With PBEsol, we obtain for a P_O center in LiNbO3-type zinc metatitanate (1-in-24 replacement) a total magnetization of the cell of 1 μB and a largest atomic spin magnetic moment of 0.339 μB.

With N12, we obtain for the monoclinic Fe8Al2Si (100) surface [C2/m] (15.0 Å slab) a calculated energy gap of 0.00 eV.

Calculations on Mg substituting for Zn in BaSrPd2Zn2 [P-3m1] (1 in 8) with r²SCAN yield a density of states N(E) averaged over approximately E_F ± 0.4 eV of 0.406 states/eV per atom.

Calculations on the rhombohedral In2Ga2BAs5 (11-20) surface [R3m] (8.0 Å slab) with r²SCAN yield an ionization energy of 5.05 eV.

With vdW-DF, we obtain for a neutral Rh vacancy in YRhF6 [R-3] (32-atom cell) a total magnetization of the cell of 3 μB and a largest atomic spin magnetic moment of 0.563 μB.

With r²SCAN, we obtain for the orthorhombic La2In (001) surface [Pnma] (9.8 Å slab) a work function Φ of 3.25 eV.

With LDA, we obtain for a Pt_In⁰ center in tetragonal Pt6AgIn [P4/mmm] (32-atom cell, μ_i = μ_i(pure element)) (remark: doubtful: it includes the strain energy of another functional's geometry) an energy of formation of 1.49 eV.

Calculations on a S_P center in trigonal Ti8C3P2N3 [P-3m1] (25% S substitution) with PBEsol yield a density of states N(E) averaged over approximately E_F ± 0.4 eV of 0.323 states/eV per atom.

With PBEsol, we obtain for orthorhombic MnAlSi [Pnma] (remark: without LO-TO splitting) a maximum zone-center phonon frequency (no LO-TO splitting) of 510 cm^-1.

Measurements on LiLa2RuO6 (P21/c) find an ordered moment of 2.2 μB (for Ru, give or take 0.2, by neutron diffraction). With PBEsol0, we obtain for monoclinic LiLa2RuO6 [C2/m] (remark: not the ground state) a calculated largest spacing between adjacent energy levels near the Fermi level of 2.883 eV, a calculated energy gap between occupied and unoccupied states of 2.883 eV and a largest atomic spin magnetic moment of 2.116 μB.

With r²SCAN+D3(BJ)-ATM+SOC, we obtain for an atomically thin sheet of rhombohedral zirconium ditelluride (ZrTe2) [R-3m] (2-layer stack) (remark: doubtful) a work function Φ of 4.93 eV.

Calculations on monoclinic AsSe2 [C2/m] with rVV10 yield a calculated direct band gap of 0.477 eV.